DFT results

PBE run on tetragonal TeSe2 (space group P4_32_12, tetragonal), neutral antisite Se on the Te sublattice (Se_Te), 24-atom cell finished: calculated widest gap in the density of states around EF = 0.487 eV, calculated energy of the lowest unoccupied state relative to the highest occupied state = 0.487 eV
HSE06 run on GaAl3As3Bi (space group R3m), neutral Ga vacancy, 32-atom cell (remark: doubtful: the moment doesn't fit the electron count, so bands are partly filled on this k-mesh) finished: calculated widest gap in the density of states around EF = 0.390 eV, calculated energy of the lowest unoccupied state relative to the highest occupied state = 0.000 eV, total spin moment per cell = 2 Bohr magnetons, highest spin moment of any atom = 0.242 Bohr magnetons
r2SCAN run on trigonal CaMg2Bi2 (space group P-3m1, trigonal) finished: calculated widest gap in the density of states around EF = 1.114 eV, calculated energy of the lowest unoccupied state relative to the highest occupied state = 1.114 eV
PBE run on trigonal Al3P2As (space group P3m1, trigonal), neutral As vacancy (V_As), 24-atom cell (remark: doubtful: the moment doesn't fit the electron count, so bands are partly filled on this k-mesh) finished: calculated widest gap in the density of states around EF = 0.585 eV, calculated energy of the lowest unoccupied state relative to the highest occupied state = 0.000 eV
LDA run on rhombohedral Pb5S3SeTe (space group R3m, rhombohedral), In substitutional on Pb (In_Pb) (site 1 of 5), 1 in 20 finished: calculated widest gap in the density of states around EF = 0.214 eV, calculated energy of the lowest unoccupied state relative to the highest occupied state = 0.000 eV
HSE06 run on tetragonal Ba2HfZrO6 (space group P4/mmm, tetragonal) finished: calculated widest gap in the density of states around EF = 4.829 eV, calculated energy of the lowest unoccupied state relative to the highest occupied state = 4.829 eV
PBEsol0 run on Al3PSb2 (space group I-4m2), Se substituting for P, 1 in 5 (remark: doubtful: the moment doesn't fit the electron count, so bands are partly filled on this k-mesh) finished: calculated widest gap in the density of states around EF = 1.317 eV, calculated energy of the lowest unoccupied state relative to the highest occupied state = 0.000 eV, total spin moment per cell = 0.748 Bohr magnetons, highest spin moment of any atom = 0.022 Bohr magnetons
PBE run on cubic C (space group Fd-3m, cubic), substitutional B dopant (B_C), 1 in 54 finished: calculated widest gap in the density of states around EF = 3.893 eV, calculated energy of the lowest unoccupied state relative to the highest occupied state = 0.000 eV [lab value: undoped C (diamond, Fd-3m): band gap 5.47 eV (300 K)]
PBE run on tetragonal LuAsO4 (space group I4_1/amd, tetragonal), Ge substitutional on As (Ge_As), 1 in 8 finished: calculated widest gap in the density of states around EF = 3.681 eV, calculated energy of the lowest unoccupied state relative to the highest occupied state = 0.000 eV
HSE06@PBE run on rhombohedral Y3LuO6 (space group R3, rhombohedral), La substitutional on Y (La_Y) (site 1 of 3), 1 in 9 finished: calculated widest gap in the density of states around EF = 6.032 eV, calculated energy of the lowest unoccupied state relative to the highest occupied state = 6.032 eV
rev-vdW-DF2 run on trigonal ordered W0.5Mo0.5Te2 (space group P-3m1, trigonal), neutral Te vacancy (V_Te) (site 3 of 4), 36-atom cell finished: calculated widest gap in the density of states around EF = 0.464 eV, calculated energy of the lowest unoccupied state relative to the highest occupied state = 0.464 eV
PBE0 run on W4Se5S3 (space group Cm) finished: calculated widest gap in the density of states around EF = 2.144 eV, calculated energy of the lowest unoccupied state relative to the highest occupied state = 2.144 eV
PBE+D3(BJ) run on cubic ordered Sn0.25Si0.75C (space group P-43m, cubic) finished: calculated widest gap in the density of states around EF = 1.830 eV, calculated energy of the lowest unoccupied state relative to the highest occupied state = 1.830 eV
HSEsol run on trigonal ordered Mg0.5Zn0.5O (space group P3m1, trigonal) finished: calculated widest gap in the density of states around EF = 3.204 eV, calculated energy of the lowest unoccupied state relative to the highest occupied state = 3.204 eV [lab value: Mg0.5Zn0.5O (alloy, P63mc): band gap 4.5 eV (film)]
MS2 run on ZrSnS4, Ga substituting for Sn in a sheet, 25% Ga finished: calculated widest gap in the density of states around EF = 0.885 eV, calculated energy of the lowest unoccupied state relative to the highest occupied state = 0.000 eV
HSE06@PBE run on trigonal Se3S (space group P3_1, trigonal), I substitutional on S (I_S), 1 in 9 finished: calculated widest gap in the density of states around EF = 0.999 eV, calculated energy of the lowest unoccupied state relative to the highest occupied state = 0.999 eV, total spin moment per cell = 1 Bohr magnetons, highest spin moment of any atom = 0.257 Bohr magnetons